First-principles data

Crystal & Space group & Theory & Result & experiment \\
\hline
cubic zinc selenide & - & r²SCAN & V/N 22.7 Å³/atom & volume 22.55 Å³/atom (diffraction) \\
Nb₃Ta₂ & #69 & r²SCAN & volumetric mass density 11.79 g/cc; signed distance to the hull of all other phases (positive above) -1 meV per atom; cohesive energy Ec 7.04 eV/atom; DOS(EF) 1.34 per eV per atom & - \\
AlC₂Zr₃ MAX phase & - & r²SCAN & solar absorptance αs (flat surface) 50 %; −Re(ε)/Im(ε) at a wavelength of 633 nm 0.00; spectral reflectance at 633 nm 45 %; variation of reflectance R with polarisation at 633 nm 12 points; middle principal plasma frequency normalised by the highest 1 & - \\
KAsS2 & Pc & rev-vdW-DF2 & enthalpy of formation -0.69 eV/atom & - \\